Calculations on a (010) slab of In5AlAs6 (Cm, No. 8) (6.4 Å thick film) with PET-OMAD-S (machine-learned potential) yield a surface energy of 0.56 J/m^2.

Measurements on TiO2 (P42/mnm) find a volume of 10.41 Å³/atom (diffraction). With Buckingham (force field), we obtain for bronze-phase titanium dioxide a volume per atom of 11.9 Å³/atom.

With GGA-PBE, we obtain for K9Te3HF2 (P-3m1, No. 164) (remark: doubtful: it includes the strain energy of another functional's geometry) an E_mix (ref. K3TeF and K3TeH, both Pm-3m) of -1.375 meV/atom.

With rev-vdW-DF2, we obtain for a (001) slab of titanium monoboride (Pnma, No. 62) (9.0 Å thick film) a vacuum work function of 3.87 eV.

With SCAN, we obtain for Zr substituting for V in rock-salt VC (Fm-3m) (1 in 16) a density of states N(E) averaged over approximately E_F ± 0.4 eV of 0.517 states/eV per atom.

Calculations on neutral V_Sc in Au3Sc (P6_3/mmc, No. 194) (24-atom supercell) with GGA-PBE yield an average nearest-neighbor outward relaxation at the defect site of -0.021 Å and a maximum host-atom displacement of 0.054 Å.

Experimentally, bulk BAs (zinc blende, F-43m) has a smallest direct gap of 4.12 eV (300 K, spectroscopic ellipsometry). Calculations on an ultrathin sheet of boron arsenide (P6_3/mmc, No. 194) (1 monolayer) with HSE03 yield a theoretical minimum direct band gap of 1.072 eV.

Calculations on InGa3B2P6 (C2) with MACE-MPA-0 (machine-learned potential) yield an enthalpy of formation of -0.19 eV per atom.